First-principles data

Compound & Symmetry & Case & experiment & Functional & Remark & Result \\
\hline
Cu$_{2}$K$_{4}$RaRb$_{5}$Sb$_{4}$ & Cm, no. 8 & middle pair & - & PBEsol & doubtful: the moment doesn't fit the electron count, so bands are partly filled on this k-mesh & net spin magnetisation per cell 1.268 μ_B; highest spin magnetic moment among all atomic sites 0.070 μ_B \\
In8Te3Se4S & P3m1 & neutral Te vacancy (site 3 of 3), 48-atom cell, from the pure elements & - & rVV10 & - & formation energy 1.46 eV \\
NiPd (11-20) surface & P3m1, no. 156 & 7.9 Å film & - & PBEsol & - & net magnetic moment μ 0.53 μB per atom \\
AuCa$_{2}$Sr (010) surface & Pnma, no. 62 & 14.9 Å film & - & PET-MAD-S 1.6 (machine-learned potential) & - & E$_{surf}$ 0.50 J/m² \\
MgNbTi$_{2}$ & P4/mmm, no. 123 & point defect Hf$_\text{Ti}$, 1 in 16 & - & PBEsol+DMFT & - & largest lasting magnetic moment of any d shell in the paramagnetic regime 0.244 μ_B; largest instantaneous d-electron local moment 1.766 μ_B \\
BaEr$_{2}$NiO$_{5}$ (100) surface & Immm, no. 71 & 3.7 Å film & - & HSE06 & doubtful: this k-mesh is coarse for a metal & EA 1.52 eV \\
B$_{2}$MnO$_{6}$Ti & R-3, no. 148 & - & - & PBEsol & - & C$_{13}$ 85.89 GPa; C$_{33}$ 187.4 GPa; C$_{44}$ 56.01 GPa; highest spin magnetic moment among all atomic sites 4.224 μ_B; ν$_{H}$ 0.282 \\
Mn$_{2}$O$_{6}$Zn (11-20) surface & P-31m, no. 162 & 9.6 Å film & - & PBEsol & - & electron work function 6.45 eV \\
MgTe & R-3m, no. 166 & - & MgTe (F-43m): band gap = 3.67 eV (2 K) & TASK & - & calculated minimum direct band gap 4.182 eV \\
Au$_{2}$Pt & I4/mmm, no. 139 & neutral point defect Pt$_\text{Au}$, 27-atom cell, Pt-rich & - & r2SCAN-L & doubtful: it includes the strain energy of another functional's geometry & formation energy 0.02 eV \\
Hf5Zr3N2 & C2/c & neutral Hf vacancy (12-fold site), 40-atom cell, from the pure elements & - & mBEEF & doubtful: it includes the strain energy of another functional's geometry & formation energy 2.51 eV \\
cotunnite HfO2 & Pnma & - & HfO2 (phase not stated): band gap = 5.6 eV (approximate, gate dielectric) & r2SCAN & - & calculated maximum bandgap in the neighbourhood of the Fermi energy 3.975 eV; calculated HOMO-LUMO energy gap ΔE$_{HL}$ 3.975 eV \\
NbPt$_{9}$Zr$_{2}$ & P4/mmm, no. 123 & - & - & v2-sregTM & doubtful: the average over energy may be far from the value at the Fermi level itself, and can even change the other way & mean density of states in a window of roughly ±0.4 eV centred on E$_{F}$ 0.691 states/eV per atom \\
In4Ga4As7Sb & Pm & Pb substituting for In (site 4 of 4), 1 in 8 & - & r2SCAN & - & energy of substitution 1.37 eV \\
Sb$_{2}$SnTe$_{4}$ & R-3m, no. 166 & point defect Pb$_\text{Sn}$, 1 in 4 & - & r2SCANh & - & calculated maximum bandgap in the neighbourhood of the Fermi energy 0.699 eV; calculated HOMO-LUMO energy gap ΔE$_{HL}$ 0.699 eV \\
C$_{4}$MoTi$_{2}$Zr & R3m, no. 160 & - & - & PBEsol & - & mean density of states in a window of roughly ±0.2 eV centred on E$_{F}$ 0.285 states/eV per atom; shear modulus (VRH average) 192.9 GPa; modulus of elasticity (Hill average) 470.6 GPa; C$_{11}$ 530.6 GPa; C$_{12}$ 135.3 GPa; C$_{13}$ 170.7 GPa \\
NdRh2Ge2 & I4/mmm & - & saturation moment per atom = 0.518 μB (in a saturating field, 4.2 K, extraction magnetometry) & PBEsol+SOC & - & net magnetic moment μ 0.69 μB per atom \\
Co$_{2}$Ni$_{3}$Pd$_{2}$ (010) surface & Imm2, no. 44 & 8.8 Å film & - & LDA & - & net magnetic moment μ 0.93 μB per atom \\
bcc W & - & point defect Sb$_\text{W}$, 1 in 32 & - & PBEsol & doubtful & energy of substitution 1.69 eV \\
N$_{3}$Ti$_{2}$Zr & P-3m1, no. 164 & neutral point defect V$_\text{Zr}$, 48-atom cell, from the pure elements & - & r2SCAN & - & formation energy 2.51 eV \\
Co$_{2}$O$_{7}$V$_{2}$ & C2/m, no. 12 & - & - & r2SCAN+rVV10 & - & highest spin magnetic moment among all atomic sites 2.588 μ_B \\
Au$_{2}$Ca$_{7}$Pd$_{2}$ & Imm2, no. 44 & - & - & HSE06 & doubtful: it includes the strain energy of another functional's geometry & formation energy per atom -0.61 eV/atom \\
CoSe & R-3m, no. 166 & 2D form, 4 layers & - & rVV10 & - & electron work function 4.52 eV \\
Au3Ag7Zn & P3 & - & - & LDA & doubtful & mean density of states in a window of roughly ±0.4 eV centred on E$_{F}$ 0.245 states/eV per atom \\